Calculated properties

Al7P3As3Sb (Imm2, #44), neutral vacant aluminum site (site 3 of 7), 28 atoms per supercell, pure elements as reference | PET-OMat-S (machine-learned potential) (remark: doubtful: the cell, or its vacuum, may be too small for this result) | formation enthalpy 3.31 eV
zinc-blende cadmium selenide, (110) surface, t_film = 6.5 Å | DFT (PBEsol) | conduction band minimum below the vacuum level 4.15 eV; vs experimental value: CdSe (P63mc): electron affinity 4.95 eV (approximate value)
Ni4Cu3Zn (I4/mmm, #139), indium on the zinc site, 1 in every 4 substituted | DFT (r2SCAN) | energy of substitution 0.10 eV
La2Ni2Ga (Cmmm, #65) | DFT (r2SCAN) | length of lattice vector a 3.949 Å | b-axis length 13.93 Å | lattice parameter c 3.910 Å
Sc5Ru4Rh (P4/mmm, #123), (110) surface, t_film = 6.7 Å | r2SCAN+SOC | N(E) within ~0.2 eV of EF 0.944 states/eV per atom
Ni7RuSi12 (C222, #21) | DFT (r2SCAN) | enthalpy of formation -0.14 eV/atom
Ba2WO3F4 (Cc, #9) | DFT (PBEsol) | length of lattice vector a 11.41 Å | b-axis length 9.333 Å | lattice parameter c 7.169 Å | theoretical density 6.281 g/cm^3 | avg. NN distance rNN 2.180 Å | β angle of the conventional unit cell 126.2 °; vs experimental value: a = 11.51, b = 9.38, c = 7.19 Å (powder diffraction, on the paper's own axes)
Sc5Ru4Ga (P4/mmm), neutral Sc vacancy (site 2 of 3), 40-atom cell, from the pure elements | DFT (PBEsol) | formation enthalpy 5.12 eV
rhombohedral polonium, (10-10) surface, t_film = 6.9 Å | DFT (r2SCAN) (remark: doubtful) | γ_surf 0.22 J m⁻²
AgGaSe2O8 (C2/m, #12), neutral vacant gallium site, 48-atom host supercell | DFT (r2SCAN) | average outward relaxation of the first-neighbor shell around the defect 0.216 Å | maximum host-atom displacement 0.604 Å
CaAg2IrF8 (P2/m, #10) | HSE12s | maximum atom-resolved spin moment 0.664 Bohr magnetons
Ni3Ti-type TiPd3, sodium on the titanium site (site 2 of 2), 1 in every 12 substituted | hybrid DFT (HSE06) | N(E) within ~0.4 eV of EF 0.147 states/eV per atom